{"formula": "ZnS", "sg": "P3m1", "xc": "revPBE", "conduction-band effective mass [m_0]": 0.18, "lab value": "ZnS (phase not stated): electron mass = 0.28 m_e (at Γ)"}
{"formula": "HfMg2GeO6", "sg": "R3", "xc": "DFT-r2SCAN", "conduction-band effective mass [m_0]": 0.54}
{"formula": "2H-WSe2", "sg": "P6_3/mmc", "xc": "optB88-vdW", "conduction-band effective mass [m_0]": 0.46}
{"formula": "gamma-MgH2", "sg": "Pbcn", "case": "started as Pbcn", "xc": "DFT (LDA)", "remark": "doubtful: it includes the strain energy of another functional's geometry", "ΔE relative to the rutile structure [meV/atom]": -2.49}
{"formula": "Fe3VN", "sg": "Pm-3m", "xc": "DFT-PBEsol", "remark": "doubtful", "density of states within about 0.2 eV of the Fermi energy [states/eV per atom]": 1.123, "DOS spin polarization near EF [%]": -0.95, "maximum atom-resolved spin moment [Bohr magnetons]": 1.563}
{"formula": "PtHfS4", "sg": "P2/m", "xc": "DFT-HSE06", "theoretical energy band gap [eV]": 1.42}
{"formula": "NiMgO2", "sg": "P-3m1", "xc": "MACE-MPA-0 (machine-learned potential)", "volume [A^3/atom]": 9.7}
{"formula": "TaNb3P4", "sg": "Pm", "xc": "AM05", "density of states within about 0.2 eV of the Fermi energy [states/eV per atom]": 0.696}
{"formula": "Al3Ga3P5As", "sg": "P3m1", "case": "+0.5% biaxial strain in the (0001) plane", "xc": "DFT-PBEsol", "lattice parameter a [Å]": 3.889, "cell parameter along the c axis [Å]": 19.09, "D_calc [g/cm³]": 3.452, "mean nearest-neighbor separation [Å]": 2.376, "shortest Al–X distance (X in the first shell) [Å]": 2.374, "longest center-to-vertex distance in the Al coordination polyhedron [Å]": 2.414}
{"formula": "pyrite-type SnO2", "sg": "Pa-3", "case": "+1% biaxial strain in the (111) plane", "xc": "DFT-PBE", "theoretical smallest valence-to-conduction band gap at the same k-point [eV]": 0.459, "lab value": "unstrained SnO2 (P42/mnm): band gap = 3.6 eV (300 K, optical)"}
{"formula": "W2Se3Te", "sg": "P-3m1", "case": "+5.4% shear strain between [1-100] and [11-20]", "xc": "rVV10", "theoretical smallest valence-to-conduction band gap at the same k-point [eV]": 1.240}
{"formula": "Li2TaNbO6", "sg": "R3", "case": "+0.8% biaxial strain in the (0001) plane", "xc": "DFT-PBEsol", "lattice parameter a [Å]": 5.168, "cell parameter along the c axis [Å]": 13.71, "D_calc [g/cm³]": 6.029, "mean nearest-neighbor separation [Å]": 1.932, "shortest Li–X distance (X in the first shell) [Å]": 2.056, "longest center-to-vertex distance in the Li coordination polyhedron [Å]": 2.282}
{"formula": "Ni3Ru3Ta2", "sg": "Pmmm", "xc": "DFT-PBEsol", "density of states within about 0.2 eV of the Fermi energy [states/eV per atom]": 0.914}
{"formula": "In2Cd3GeO8", "sg": "Cm", "xc": "MACE-MPA-0 (machine-learned potential)", "remark": "without LO-TO splitting", "highest Γ-point phonon frequency [cm⁻¹]": 639}
{"formula": "Y2LiNaSe4", "sg": "Cm", "case": "on the lattice of NaLiY2S4", "xc": "DFT-PBEsol", "conduction-band effective mass [m_0]": 0.36}
{"formula": "Ta4FeS8", "sg": "F-43m", "xc": "DFT (LDA)", "remark": "doubtful: it includes the strain energy of another functional's geometry", "formation energy per atom [eV per atom]": -1.06}
{"formula": "Sb4S3Te3", "case": "2D sheet", "xc": "PBE+D3(BJ)", "conduction-band effective mass [m_0]": 0.15}
{"formula": "GeSi5", "sg": "P3m1", "case": "at 2 GPa", "xc": "GW (G₀W₀@PBE)", "theoretical energy band gap [eV]": 0.92}
{"formula": "LuTaO4", "sg": "C2", "xc": "HSEsol", "theoretical energy band gap [eV]": 4.49}
{"formula": "Ni6SbTe2", "sg": "I4mm", "case": "+1% biaxial strain in the (110) plane", "xc": "PET-MAD-S 1.6 (machine-learned potential)", "volume [A^3/atom]": 15.3}
{"formula": "Ca4SeTe3", "sg": "P-4m2", "xc": "WC", "orientationally averaged effective hole mass (harmonic average) [m_0]": 1.407}
{"formula": "ZnCdCu2O4", "sg": "Pm", "xc": "DFT-r2SCAN", "density of states within about 0.2 eV of the Fermi energy [states/eV per atom]": 0.760}
{"formula": "SiGe", "sg": "C2/c", "xc": "Tersoff (force field)", "volume [A^3/atom]": 21.3}
{"formula": "Ga2Sc3N5", "sg": "I4/mmm", "xc": "BLYP", "theoretical smallest valence-to-conduction band gap at the same k-point [eV]": 0.496}
{"formula": "Al2ZnS4", "sg": "Fd-3m", "case": "+1.6% uniaxial strain along [110], other dimensions held", "xc": "DFT-PBE", "mean nearest-neighbor separation [Å]": 2.386, "shortest Al–X distance (X in the first shell) [Å]": 2.432, "longest center-to-vertex distance in the Al coordination polyhedron [Å]": 2.447}
{"formula": "Zn5Mg3S8", "sg": "Pm", "xc": "HSE06@PBE", "theoretical energy band gap [eV]": 3.69}
{"formula": "CuLiF2", "sg": "P4/mmm", "xc": "DFT-PBE", "mean Fermi velocity ⟨vF⟩ [10⁵ m/s]": 2.027}
{"formula": "CsS2O6", "sg": "R-3m", "xc": "MACE-MPA-0 (machine-learned potential)", "volume [A^3/atom]": 11.6}
{"formula": "eta-Hf3N2", "sg": "R-3m", "case": "+1% biaxial strain in the (0001) plane", "xc": "DFT-PBEsol", "volume [A^3/atom]": 13.8}
{"formula": "WMo6", "sg": "Fmmm", "case": "+0.75% biaxial strain in the (001) plane", "xc": "DFT-PBEsol", "longest center-to-vertex distance in the Mo coordination polyhedron [Å]": 2.734, "strain along the (001) plane normal [%]": -0.669}
{"formula": "InSb", "sg": "Pmmn", "case": "-3% uniaxial strain along [010]", "xc": "DFT-PBEsol", "density of states within about 0.2 eV of the Fermi energy [states/eV per atom]": 0.411}
{"formula": "Ti2NbHfO8", "sg": "P-4m2", "xc": "DFT-PBEsol", "remark": "doubtful", "density of states within about 0.4 eV of the Fermi energy [states/eV per atom]": 0.345, "DOS spin polarization near EF [%]": 63.10}